Calculated properties

compound & space group & case & method & result & experiment \\
\hline
ordered Sr$_{0.75}$Ca$_{0.25}$O & #166 & - & r²SCAN+rVV10 & total magnetic moment per atom 0.00 μ_B/atom & - \\
Hf$_2$Pd$_2$In & #127 & - & DFT (r2SCAN) & mass per unit volume 12.01 g/cm^3; formation energy ΔE$_{cp}$ relative to the most competing phases 10 meV atom⁻¹; cohesive energy per atom 5.34 eV/atom; electronic density of states at the Fermi level N(E$_F$) 0.47 per eV per atom & - \\
cubic perovskite strontium metagermanate & - & - & r²SCANh & computed minimum direct energy gap 2.72 eV; mass per unit volume 6.35 g/cm^3; formation energy ΔE$_{cp}$ relative to the most competing phases 81 meV atom⁻¹ & smallest direct gap = 3.5 eV (cubic perovskite); SrGeO3 (triclinic, P-1): density = 4.47 g/cm³ (direct density measurement) \\
Sr2Mn3PN3 & Imm2 & - & DFT (r2SCAN) & largest local moment 3.33 Bohr magnetons; saturation magnetization 0.00 T; absolute DOS spin polarization at E$_F$ 0.0 %; magnetic energy difference ΔE = E$_{other}$ − E$_{FM}$ (lowest-energy other order) -419 meV per magnetic atom & - \\
ordered Mg$_{0.5}$Zn$_{0.5}$Mn$_2$As$_2$ & #121 & - & r²SCAN+rVV10 & E$_f$ -0.42 eV/atom & - \\
goethite (FeO(OH)) & Pnma & transition: Néel & r²SCAN+U fit to orders, Monte Carlo & Néel temperature T$_N$ from a fit to the energies of magnetic orderings 364 K & Néel temperature = 400 K (goethite) \\
KAlS$_2$ & #5 & no spin & DFT (PBE) & volume 26.2 A^3/atom & - \\
BaAl$_2$As$_2$O$_7$ & #155 & - & DFT (r2SCAN) & total magnetic moment per atom 0.00 μ_B/atom & - \\
RbCr$_2$AsTe$_2$ & #187 & - & r²SCAN+rVV10 & formation energy ΔE$_{cp}$ relative to the most competing phases 52 meV atom⁻¹ & - \\
Na$_2$CrS$_2$ & #72 & - & DFT (r2SCAN) & volume 21.2 A^3/atom & - \\
BaCdSb & #129 & - & a learned potential, which relaxed it where DFT didn't & average atomic volume at the MLIP-relaxed geometry 32.16 A^3/atom; ΔE$_f$ (MLIP-only relaxation) -0.691 eV/atom; energy above the hull after geometry optimization with a machine-learning force field alone 171 meV atom⁻¹ & - \\
Na$_2$MgTe$_2$ & #72 & - & hybrid DFT (HSE06) & computed minimum direct energy gap 2.96 eV & - \\
In$_2$AlRhS$_6$ & #146 & - & r²SCANh & volume 19.1 A^3/atom & - \\
Ta$_5$B$_4$C$_2$ & #71 & - & DFT (PBE) & mass per unit volume 13.60 g/cm^3; formation energy ΔE$_{cp}$ relative to the most competing phases 7 meV atom⁻¹; cohesive energy per atom 8.10 eV/atom; electronic density of states at the Fermi level N(E$_F$) 0.33 per eV per atom & - \\
Li$_3$NbS$_4$ & #215 & - & DFT (r2SCAN) & mass per unit volume 1.80 g/cm^3; formation energy ΔE$_{cp}$ relative to the most competing phases 50 meV atom⁻¹; cohesive energy per atom 4.18 eV/atom & Li3NbS4 (rock salt): density = 2.92 g/cm³ (powder, mechanochemically prepared, may contain amorphous phase, gas pycnometry) \\
InAlTe$_3$ & #8 & - & DFT (r2SCAN) & mass per unit volume 4.36 g/cm^3; cohesive energy per atom 3.05 eV/atom & - \\